- BaCu2InSe3S in Cm, #8: MACE-MPA-0 (machine-learned potential) mean atomic volume 25.6 Å3/atom
- V4Ni2P3 in Amm2: DFT (r2SCAN) mean atomic volume 11.8 Å3/atom
- In2GaBP4 in Pmm2, #25: DFT (r2SCAN) mean atomic volume 20.3 Å3/atom
- BaPtGaPbGe in Aem2: DFT-PBEsol mean atomic volume 23.7 Å3/atom
- Sc2S3 in Fddd: r²SCAN+rVV10 mean atomic volume 21.0 Å3/atom
- Cd4TeSe2S in Cm, #8: DFT (r2SCAN) mean atomic volume 29.5 Å3/atom
- zinc metasilicate in R3m, #160: DFT (r2SCAN) mean atomic volume 9.4 Å3/atom [measured: ZnSiO3 (C2/c): volume 11.05 Å³/atom (diffraction)]
- Sc8Sn3Bi in I4mm: DFT (r2SCAN) mean atomic volume 24.0 Å3/atom
- Ti4AlC2O in Amm2, #38: DFT (r2SCAN) mean atomic volume 11.9 Å3/atom
- GeSi5 in Pmn21, #31: PET-OMAD-S (machine-learned potential) mean atomic volume 20.4 Å3/atom
- RbTlIn2Cl4 in P2/m, #10: PBEsol0+SOC mean atomic volume 32.5 Å3/atom
- Ru3Co in P63/mmc, #194: MACE-MPA-0 (machine-learned potential) mean atomic volume 13.0 Å3/atom
- MnFe3Ni in R3m, #160: PET-OMat-S (machine-learned potential) mean atomic volume 10.6 Å3/atom
- SrPbGe in Pnma: MACE-MPA-0 (machine-learned potential) mean atomic volume 29.9 Å3/atom
- Cu3Al2 in R-3m, #166: DFT-PBEsol mean atomic volume 13.0 Å3/atom
- Nb3Ru in Immm, #71: DFT (r2SCAN) mean atomic volume 16.8 Å3/atom
- CuCd2GaTe2S2 in C2, #5: DFT-PBEsol mean atomic volume 25.5 Å3/atom
- Tl2HgBr4 in C2/m, #12: AM05 (remark: doubtful: it relaxed to a cell whose proportions differ from the given one's by over 8%) mean atomic volume 33.6 Å3/atom
- CsKLaBiSe4 in P2/m, #10: SevenNet-0 (machine-learned potential) mean atomic volume 34.6 Å3/atom
- Zn3NiO4 in Cmmm, #65: hybrid DFT (HSE06) (remark: not the ground state) mean atomic volume 9.6 Å3/atom
- ordered SnS1.5Te0.5 in Pmc21, #26: rVV10 mean atomic volume 26.5 Å3/atom
- InAl2N3 in Imm2: hybrid DFT (HSE06) mean atomic volume 11.8 Å3/atom
- CuBiSF2 in Cmcm, #63: DFT-PBEsol mean atomic volume 17.3 Å3/atom
- Y3LuSi4 in Cm: r²SCAN+SOC mean atomic volume 21.2 Å3/atom
- Sc2MnCo2Al in C2/m, #12: PET-OMat-S (machine-learned potential) mean atomic volume 14.7 Å3/atom
- SrSiV2O8 in P-3, #147: DFT-PBEsol mean atomic volume 13.3 Å3/atom
- ordered AlP0.5Sb0.5 in R3m, #160: hybrid DFT (HSE06) mean atomic volume 24.7 Å3/atom
- MgZr3Ti2 in P4/mmm, #123: DFT-PBEsol mean atomic volume 20.5 Å3/atom
- InBi3SSeTe4 in Cm, #8: DFT (LDA) mean atomic volume 29.7 Å3/atom
- NiAl6 in R-3, #148: WC mean atomic volume 14.9 Å3/atom
- HfZr4C4N in I4/mmm, #139: MACE-MPA-0 (machine-learned potential) mean atomic volume 12.9 Å3/atom
- SnGe3 in Imm2: PET-MAD-S 1.6 (machine-learned potential) mean atomic volume 26.1 Å3/atom